According to DFT (PBEsol), a 2D sheet of Hf2ZrS3Se3 (+0.5% uniaxial strain along a shortest lattice vector) has a lattice parameter along the a axis of 3.682 Å, a unit-cell parameter b of 18.99 Å, a mean nearest-neighbour (NN) spacing of 2.566 Å, a vertical height h between the lowest and highest atoms of 3.189 Å, a shortest Hf–neighbor distance in the first coordination shell of 2.508 Å and a first-shell Hf bond distance (max.) of 2.669 Å.

According to DFT (PBEsol), MnFeCoNi (Pmm2) (+1.6% uniaxial strain along [100]) has a lattice parameter along the a axis of 2.514 Å, a unit-cell parameter b of 3.424 Å, a c-axis lattice parameter of 4.950 Å, a crystallographic density D_x of 8.901 g/cm³, a mean nearest-neighbour (NN) spacing of 2.447 Å and a shortest Fe–neighbor distance in the first coordination shell of 2.438 Å.

According to r2SCAN+D3(BJ), ordered PtSe1.75Te0.25 (Cm, monoclinic) (-0.8% biaxial strain in the (001) plane) has a lattice parameter along the a axis of 10.30 Å, a unit-cell parameter b of 7.487 Å, a c-axis lattice parameter of 8.370 Å, a crystallographic density D_x of 9.575 g/cm³, a mean nearest-neighbour (NN) spacing of 2.524 Å and a shortest Pt–neighbor distance in the first coordination shell of 2.504 Å.

At the DFT (r2SCAN) level, Na2Cu4S3 (C2/m, monoclinic) (+1.2% biaxial strain in the (010) plane) shows a lattice parameter along the a axis of 16.16 Å, a unit-cell parameter b of 3.771 Å, a c-axis lattice parameter of 10.32 Å, a crystallographic density D_x of 4.397 g/cm³, a mean nearest-neighbour (NN) spacing of 2.414 Å and a shortest Cu–neighbor distance in the first coordination shell of 2.255 Å. Measurements on Na2Cu4S3 (C2/m) find a = 15.63, b = 3.86, c = 10.33 Å (diffraction, on the paper's own axes). Measurements on unstrained Na2Cu4S3 (Ag4K2S3 type, C2/m) find a density of 4.45 g/cm³ (single crystal, directly measured density).

At the DFT (PBEsol) level, ordered Mg0.5Zn0.25Cd0.25O (P-4m2, tetragonal) (+2% uniaxial strain along [110]) shows a lattice parameter along the a axis of 3.342 Å, a c-axis lattice parameter of 9.229 Å, a crystallographic density D_x of 4.679 g/cm³, a mean nearest-neighbour (NN) spacing of 2.007 Å, a shortest O–neighbor distance in the first coordination shell of 1.979 Å and a first-shell O bond distance (max.) of 2.190 Å.

At the DFT (PBEsol) level, Co5Ni (P2/m) (-1.5% biaxial strain in the (001) plane) shows a lattice parameter along the a axis of 4.188 Å, a unit-cell parameter b of 2.405 Å, a c-axis lattice parameter of 6.044 Å, a crystallographic density D_x of 9.637 g/cm³, a mean nearest-neighbour (NN) spacing of 2.405 Å and a shortest Co–neighbor distance in the first coordination shell of 2.405 Å.

According to DFT (PBE), MnFePdNi5 (Amm2, orthorhombic) (+1.5% biaxial strain in the (001) plane) has a lattice parameter along the a axis of 3.666 Å, a unit-cell parameter b of 7.350 Å, a c-axis lattice parameter of 7.154 Å, a crystallographic density D_x of 8.798 g/cm³, a mean nearest-neighbour (NN) spacing of 2.500 Å and a shortest Ni–neighbor distance in the first coordination shell of 2.471 Å.

According to PBE+U, SrNi3O4 (R-3c, rhombohedral) has a lattice parameter along the a axis of 8.156 Å and a c-axis lattice parameter of 10.16 Å.

At the DFT (PBEsol) level, LaAl2Ge2 (P-3m1, trigonal) shows a lattice parameter along the a axis of 4.286 Å, a c-axis lattice parameter of 6.947 Å, a crystallographic density D_x of 5.081 g/cm³ and a mean nearest-neighbour (NN) spacing of 2.666 Å. Measurements on it find a = 4.297, c = 7.013 Å (powder, X-ray diffraction).

According to DFT (r2SCAN), W2MoSi6 (C2/m, monoclinic) (+0.5% biaxial strain in the (010) plane) has a lattice parameter along the a axis of 8.485 Å, a unit-cell parameter b of 3.199 Å, a c-axis lattice parameter of 9.680 Å, a crystallographic density D_x of 8.639 g/cm³, a mean nearest-neighbour (NN) spacing of 2.596 Å and a shortest Si–neighbor distance in the first coordination shell of 2.586 Å.

According to PBE+U, AuVO4 (C2/c, monoclinic) has a lattice parameter along the a axis of 9.038 Å, a unit-cell parameter b of 5.136 Å, a c-axis lattice parameter of 9.119 Å and a lattice angle β of the conventional cell of 90.40 °.

At the DFT (LDA) level, PbSi7C8 (P3m1, trigonal) (+1.5% uniaxial strain along [0001]) shows a lattice parameter along the a axis of 3.130 Å, a c-axis lattice parameter of 21.00 Å, a crystallographic density D_x of 4.659 g/cm³, a mean nearest-neighbour (NN) spacing of 1.905 Å, a shortest Si–neighbor distance in the first coordination shell of 1.836 Å and a first-shell Si bond distance (max.) of 1.916 Å.

According to DFT (PBEsol), PtPdNi2Ge4 (Pm, monoclinic) has a lattice parameter along the a axis of 5.479 Å, a unit-cell parameter b of 3.554 Å, a c-axis lattice parameter of 6.000 Å, a crystallographic density D_x of 10.08 g/cm³, a mean nearest-neighbour (NN) spacing of 2.388 Å and a lattice angle β of the conventional cell of 90.21 °.

According to DFT (r2SCAN), ordered Sn0.375Ge0.625 (Pm, monoclinic) (at 2 GPa) has a lattice parameter along the a axis of 5.953 Å, a unit-cell parameter b of 4.208 Å, a c-axis lattice parameter of 16.87 Å, a crystallographic density D_x of 5.654 g/cm³, a mean nearest-neighbour (NN) spacing of 2.521 Å and a shortest Sn–neighbor distance in the first coordination shell of 2.581 Å.

At the DFT (PBEsol) level, RuCoSi4 (R-3m) shows a lattice parameter along the a axis of 3.735 Å, a c-axis lattice parameter of 20.28 Å, a crystallographic density D_x of 5.536 g/cm³ and a mean nearest-neighbour (NN) spacing of 2.303 Å.

According to PBE+D3(BJ), NbW3S8 (P-6m2) has a lattice parameter along the a axis of 3.188 Å, a c-axis lattice parameter of 24.08 Å, a crystallographic density D_x of 7.058 g/cm³, a mean nearest-neighbour (NN) spacing of 2.421 Å, a shortest W–neighbor distance in the first coordination shell of 2.413 Å and a first-shell W bond distance (max.) of 2.414 Å.

According to DFT (PBEsol), Zr3Mo2N5 (R-3m, rhombohedral) (at 2 GPa) has a lattice parameter along the a axis of 3.161 Å, a c-axis lattice parameter of 37.78 Å, a crystallographic density D_x of 8.162 g/cm³, a mean nearest-neighbour (NN) spacing of 2.207 Å, a shortest Mo–neighbor distance in the first coordination shell of 2.186 Å and a first-shell Mo bond distance (max.) of 2.190 Å.

At the DFT (PBE) level, wurtzite gallium monophosphide shows a lattice parameter along the a axis of 3.883 Å, a c-axis lattice parameter of 6.398 Å, a crystallographic density D_x of 4.003 g/cm³, a mean nearest-neighbour (NN) spacing of 2.382 Å, a shortest Ga–neighbor distance in the first coordination shell of 2.382 Å and a first-shell Ga bond distance (max.) of 2.393 Å. Experimentally, GaP (P63mc) has a = 3.839, c = 6.34 Å (nanostructure, powder X-ray diffraction). Experimentally, GaP (zincblende, F-43m) has a density of 4.13 g/cm³ (300 K).

At the DFT (PBE) level, BiSb3Sn4O14 (R-3m) shows a lattice parameter along the a axis of 7.537 Å, a c-axis lattice parameter of 18.46 Å, a crystallographic density D_x of 6.982 g/cm³ and a mean nearest-neighbour (NN) spacing of 2.144 Å.

At the PBE+U level, HgCoVO4 (Cmcm, orthorhombic) shows a lattice parameter along the a axis of 5.928 Å, a unit-cell parameter b of 9.112 Å and a c-axis lattice parameter of 6.750 Å.

At the DFT (PBE) level, ordered Pb3Cd0.5Zn0.5Se4 (P2/m, monoclinic) shows a lattice parameter along the a axis of 7.348 Å, a unit-cell parameter b of 4.357 Å, a c-axis lattice parameter of 14.31 Å, a crystallographic density D_x of 7.589 g/cm³, a mean nearest-neighbour (NN) spacing of 2.872 Å and a lattice angle β of the conventional cell of 101.4 °.

According to DFT (PBE), La2ScAlO6 (P4/mmm, tetragonal) (at 4 GPa) has a lattice parameter along the a axis of 5.501 Å, a c-axis lattice parameter of 3.959 Å, a crystallographic density D_x of 6.178 g/cm³, a mean nearest-neighbour (NN) spacing of 2.072 Å and a Sc-site bond length averaged over the 6 nearest neighbours of 2.016 Å.

At the DFT (PBEsol) level, CuZnO2 (P-4m2, tetragonal) (at 4 GPa) shows a lattice parameter along the a axis of 3.103 Å, a c-axis lattice parameter of 4.640 Å, a crystallographic density D_x of 5.982 g/cm³, a mean nearest-neighbour (NN) spacing of 1.936 Å and a Cu-site bond length averaged over the 4 nearest neighbours of 1.935 Å.

At the DFT (PBE) level, CoAu2InSn (P3m1, trigonal) shows a lattice parameter along the a axis of 4.501 Å, a c-axis lattice parameter of 5.972 Å, a crystallographic density D_x of 10.88 g/cm³ and a mean nearest-neighbour (NN) spacing of 2.753 Å.

At the DFT (PBE) level, MoCr2CoB3 (Cmcm) shows a lattice parameter along the a axis of 3.056 Å, a unit-cell parameter b of 8.149 Å and a c-axis lattice parameter of 10.40 Å.

At the PBE+U level, Tl4TiCrO6 (C2/c) shows a lattice parameter along the a axis of 5.485 Å, a unit-cell parameter b of 9.661 Å, a c-axis lattice parameter of 14.60 Å and a lattice angle β of the conventional cell of 93.20 °.

At the PBE+U level, Cs2SrV4O12 (P4/mmm, tetragonal) shows a lattice parameter along the a axis of 8.065 Å and a c-axis lattice parameter of 5.708 Å. In the lab, Cs2SrV4O12 (P4/mmm) shows a = 7.916, c = 5.58 Å (diffraction).

According to DFT (PBE), Cu3Zn2 (R-3m, rhombohedral) has a lattice parameter along the a axis of 2.642 Å, a c-axis lattice parameter of 32.34 Å, a crystallographic density D_x of 8.193 g/cm³, a mean nearest-neighbour (NN) spacing of 2.587 Å, a shortest Cu–neighbor distance in the first coordination shell of 2.558 Å and a first-shell Cu bond distance (max.) of 2.642 Å.

At the DFT (PBE) level, Pb6SnSe7 (I4/mmm) shows a lattice parameter along the a axis of 4.382 Å, a c-axis lattice parameter of 43.38 Å, a crystallographic density D_x of 7.632 g/cm³ and a mean nearest-neighbour (NN) spacing of 3.080 Å.

According to DFT (PBEsol), YNi2Si2 (I4/mmm) (at 6 GPa) has a lattice parameter along the a axis of 3.873 Å, a c-axis lattice parameter of 9.348 Å, a crystallographic density D_x of 6.215 g/cm³, a mean nearest-neighbour (NN) spacing of 2.401 Å, a shortest Si–neighbor distance in the first coordination shell of 2.255 Å and a first-shell Si bond distance (max.) of 2.364 Å. Measurements on YNi2Si2 (I4/mmm) at ambient pressure find a = 3.955, c = 9.568 Å (powder, X-ray diffraction).

According to DFT (PBE), Nb2S5 (Cmmm, orthorhombic) has a lattice parameter along the a axis of 4.926 Å, a unit-cell parameter b of 14.81 Å, a c-axis lattice parameter of 4.768 Å, a crystallographic density D_x of 3.305 g/cm³, a mean nearest-neighbour (NN) spacing of 2.397 Å and a d_min(Nb–any atom) of 2.360 Å.

According to DFT (PBE), Ta4WC5 (R-3m) (+1.5% biaxial strain in the (0001) plane) has a lattice parameter along the a axis of 3.201 Å, a c-axis lattice parameter of 38.12 Å, a crystallographic density D_x of 14.25 g/cm³, a mean nearest-neighbour (NN) spacing of 2.238 Å, a shortest C–neighbor distance in the first coordination shell of 2.220 Å and a first-shell C bond distance (max.) of 2.258 Å.